Computed values

At the MACE-MPA-0 (machine-learned potential) level, CuInS2 [Aem2] shows a V/N of 21.9 Å3/atom. When CuInS2 (I-42d) is measured, the volume is 21.22 Å³/atom (diffraction).

At the LDA level, PtTe2 [P6_3mc] shows a DOS within ~0.2 eV of EF of 0.374 states/eV per atom.

According to r²SCAN+D3(BJ), Hf3SnSe8 [R-3m] has a reflectance (589 nm) of 36.38 %, a RI at 589 nm of 3.447, an imaginary refractive index (589 nm) of 1.377, a RI at 193 nm of 2.203 and an imaginary refractive index (193 nm) of 2.004.

According to r²SCAN, Cd2As3I [C2/c] ((010)-plane biaxial strain: -1%) has a lattice constant a of 8.440 Å, a cell parameter along the b axis of 9.765 Å, a c of 7.971 Å, a ρ of 5.927 g/cm³, a mean nearest-neighbour (NN) spacing of 2.602 Å and a shortest Cd–X distance (X in the first shell) of 2.656 Å. Experiment gives Cd2As3I (C2/c) a = 8.436, b = 9.594, c = 7.952 Å (diffraction structure refinement, on the paper's own axes).